DFT results

| formula | symmetry | case | functional | result | experimental value |
|---|---|---|---|---|---|
| CuScF6 | R-3m | - | PBEsol+SOC | net magnetization 0.25 μB/atom | - |
| Zn4SiGeO8 | C2/m | - | DFT-HSE06 | mean atomic volume 10.2 Å³/atom | - |
| AgLaSeSO8 | P3m1 | biaxial ε_∥ = -2.4%, (0001) plane | DFT-HSE06 | strain perpendicular to the (0001) plane 2.357 % | - |
| SnSrNa2Se4 | I-42m | - | DFT-r2SCAN | orientationally averaged effective hole mass (harmonic average) 1.026 m₀ | - |
| fluorite calcium fluoride | - | biaxial ε_∥ = +1.5%, (110) plane | DFT (LDA) | computed smallest direct gap 6.990 eV | unstrained CaF2 (Fm-3m): smallest direct gap 12.1 eV (far-UV reflectance) |
| Pb5Au2 | R-3m | - | DFT-PBEsol | DOS within ~0.2 eV of E_F 0.522 states/eV per atom; isotropic shear modulus μ (Hill approximation) 8.20 GPa; modulus of elasticity (Hill average) 23.48 GPa; elastic stiffness constant C11 66.36 GPa; elastic stiffness constant C12 50.55 GPa; elastic stiffness constant C13 53.54 GPa | - |
| Ga2Al2NP3 | Cm | - | PET-OMat-S (machine-learned potential) | Debye temperature derived from elastic moduli 497.9 K | - |
| FeCu7 | Fm-3m | - | DFT-PBEsol | DOS within ~0.2 eV of E_F 0.895 states/eV per atom; spin polarisation near the Fermi level -69.56 %; maximum local spin moment 2.410 Bohr magnetons | - |
| Hf4O4TeS3 | Amm2 | - | rev-vdW-DF2 | mean atomic volume 15.8 Å³/atom | - |
| Sc2YAs3 | I4/mmm | - | SevenNet-l3i5 (machine-learned potential) | E_form -1.41 eV atom⁻¹ | - |
| VPd3 | P63/mmc | - | WC | net magnetization 0.00 μB/atom | - |
| MgHg3SSe3 | P3m1 | - | DFT (LDA) | mean atomic volume 26.2 Å³/atom | - |